{"compound": "rock-salt NaI", "system": "+2.4% isotropic strain within the (001) plane", "method": "PBE", "remark": "without LO-TO splitting", "top optical phonon [cm⁻¹]": 118, "experiment": "NaI (Fm-3m): highest zone-centre phonon = 115 cm⁻¹ (film, far-infrared transmission)"}
{"compound": "cubic Cu2 O1", "space_group": "Pn-3m", "method": "r²SCAN", "lowest optical phonon at the zone centre (negative if imaginary) [cm⁻¹]": 72.05}
{"compound": "tetragonal Ag1 Te2 Y1", "space_group": "P-421m", "system": "uniaxial strain ∥ [110]: +1%", "method": "PBEsol", "energy relative to the unstrained cell [meV/atom]": 0.512, "uniaxial stress, positive in tension [GPa]": 0.599}
{"compound": "monoclinic Ag3 Co2 Ru1", "space_group": "P2/m", "method": "PBE", "net moment [μB per atom]": 0.7}
{"compound": "orthorhombic Al2 Mn1 Te4", "space_group": "Fmm2", "method": "AM05+U", "computed band gap [eV]": 1.0}
{"compound": "monoclinic Si4 W1 Zr1", "space_group": "P2", "method": "LAK", "computed band gap [eV]": 0.0}
{"compound": "cubic SrSi2", "method": "PET-OMat-S (machine-learned potential)", "remark": "without LO-TO splitting", "top optical phonon [cm⁻¹]": 404}
{"compound": "monoclinic ordered W0.5Mo0.5Se2", "space_group": "Cc", "method": "r²SCAN+rVV10", "remark": "doubtful: it includes the strain energy of another functional's geometry", "energy of formation [eV per atom]": -0.7}
{"compound": "tetragonal Co1 Ru3 Si6", "space_group": "P-4c2", "method": "PBE", "computed gap between filled and empty bands at the mesh's k-points, which can be wider than the band gap (0 if under 0.1 eV) [eV]": 0.00}
{"compound": "cubic Au2 Bi1", "space_group": "Fd-3m", "method": "PBEsol", "lattice constant a [Å]": 7.942, "density [g/cm³]": 15.99, "mean distance to the nearest neighbour [Å]": 2.970, "experiment": "a = 7.94 Å (C15 (Cu2Mg type)), density = 15.7 g/cm³ (Cu2Mg type, X-ray density)"}
{"compound": "trigonal Cu2 Hf1 Mg1 Se4", "space_group": "P-3m1", "method": "revPBE", "computed band gap [eV]": 0.0}
{"compound": "monoclinic ordered In2S2.5Se0.5", "space_group": "C2", "system": "pressure: 2 GPa", "method": "CHGNet 0.3.0+D3(BJ) (machine-learned potential)", "remark": "doubtful: it relaxed to a cell whose proportions differ from the given one's by over 8%", "volume [Å³ per atom]": 22}
{"compound": "hexagonal S1 Zn1", "space_group": "P63mc", "system": "uniaxial strain ∥ [0001]: +0.75%", "method": "PBEsol", "volume [Å³ per atom]": 19, "experiment": "unstrained S1 Zn1 (16-layer polytype, P63mc): volume = 19.78 Å³/atom (diffraction)"}
{"compound": "β1-Ni3Si", "method": "PW91", "volume [Å³ per atom]": 11}
{"compound": "ZnSnO3", "space_group": "R3c", "method": "rev-vdW-DF2", "remark": "doubtful", "hole mass (harmonic mean over directions) [m_e]": 2.887}
{"compound": "tetragonal B3 In1 P4", "space_group": "P-4m2", "method": "PBEsol", "density of states within about 0.2 eV of the Fermi level [states/eV per atom]": 0.096, "shear modulus (Hill average) [GPa]": 82.23, "Young's modulus (Hill average) [GPa]": 203.7, "elastic constant C11 [GPa]": 233.9, "elastic constant C12 [GPa]": 66.93, "elastic constant C13 [GPa]": 78.40}
{"compound": "HfZr2SiS8", "space_group": "Pmm2", "system": "on the lattice of HfZr2TiS8", "method": "PBEsol", "computed band gap [eV]": 0.0}
{"compound": "orthorhombic Co1 Hf2 Ni3 Si4", "space_group": "C222", "method": "PBEsol", "density of states within about 0.2 eV of the Fermi level [states/eV per atom]": 0.556, "spin polarisation near the Fermi level [%]": 2.18, "largest spin moment on one atom [μB]": 0.513}
{"compound": "Nb6Zn7", "space_group": "R-3m", "system": "-4.5% biaxial strain in the (0001) plane, other dimensions held", "method": "LDA", "density of states within about 0.4 eV of the Fermi level [states/eV per atom]": 0.610, "mean in-plane stress, positive in tension [GPa]": -23.71}
{"compound": "orthorhombic Si1 Ti1", "space_group": "Cmmm", "method": "PBEsol", "remark": "without LO-TO splitting", "top optical phonon [cm⁻¹]": 364}
{"compound": "cubic SrTiO3", "space_group": "Pm-3m", "system": "+2% [110] uniaxial strain, lateral dimensions fixed", "method": "GW (G0W0 from PBE)", "computed band gap [eV]": 3.2, "experiment": "unstrained SrTiO3 (perovskite, Pm-3m): band gap = 3.1 eV (indirect)"}
{"compound": "tetragonal Al2 La1 O6 Y1", "space_group": "I-42m", "system": "-0.8% isotropic strain within the (001) plane", "method": "PBEsol", "volume [Å³ per atom]": 10}
{"compound": "Ag2PdSn", "space_group": "Pm", "system": "+0.8% uniaxial strain along [100]", "method": "MACE-MPA-0 (machine-learned potential)", "energy relative to the unstrained cell [meV/atom]": 0.185, "uniaxial stress, positive in tension [GPa]": 0.406}
{"compound": "2H delafossite CuInO2", "system": "applied [11-20]–[0001] shear of +2.4%", "method": "PBE", "mean distance to the nearest neighbour [Å]": 1.937, "shortest distance from In to its first shell of neighbours [Å]": 2.211, "longest distance from In to its first shell of neighbours [Å]": 2.216}
{"compound": "trigonal Ga2 Ge2 Te5", "space_group": "P-3m1", "system": "-1.6% isotropic strain within the (0001) plane", "method": "rev-vdW-DF2", "remark": "doubtful", "density of states within about 0.2 eV of the Fermi level [states/eV per atom]": 0.427, "energy relative to the unstrained cell [meV/atom]": 3.737}
{"compound": "tetragonal O2 Ti1", "space_group": "P42/mnm", "system": "fixed SnO2 cell", "method": "PET-OMat-S (machine-learned potential)", "remark": "without LO-TO splitting", "top optical phonon [cm⁻¹]": 602, "experiment": "unstrained O2 Ti1 (rutile, P42/mnm): highest zone-centre phonon = 826 cm⁻¹ (B2g, highest Raman-active mode)"}
{"compound": "monoclinic S1 Sb2 Te2", "space_group": "C2/m", "method": "PBE+D3(BJ)", "computed band gap [eV]": 0.0}
{"compound": "tetragonal Hf1 Nb1 O8 Zr2", "space_group": "P-4m2", "system": "-2% isotropic strain within the (110) plane", "method": "MACE-MPA-0 (machine-learned potential)", "energy relative to the unstrained cell [meV/atom]": 12.58, "mean in-plane stress, positive in tension [GPa]": -9.146}
{"compound": "cubic CaZrO3", "space_group": "Pm-3m", "method": "PBE", "remark": "doubtful", "hole mass (harmonic mean over directions) [m_e]": 1.305}
{"compound": "monoclinic ordered Sn0.25Si0.75O2", "space_group": "C2/m", "method": "MACE-MPA-0 (machine-learned potential)", "volume [Å³ per atom]": 9}
{"compound": "orthorhombic Fe2 Mo2 Nb1 Sc1", "space_group": "Imm2", "system": "+1% [010] uniaxial strain, lateral dimensions fixed", "method": "PW91", "density of states within about 0.2 eV of the Fermi level [states/eV per atom]": 1.074, "energy relative to the unstrained cell [meV/atom]": 1.334, "uniaxial stress, positive in tension [GPa]": 2.981}
{"compound": "RuNiAl2", "space_group": "P4/mmm", "system": "-0.8% biaxial strain in the (001) plane", "method": "PBE", "lowest optical phonon at the zone centre (negative if imaginary) [cm⁻¹]": 162.4}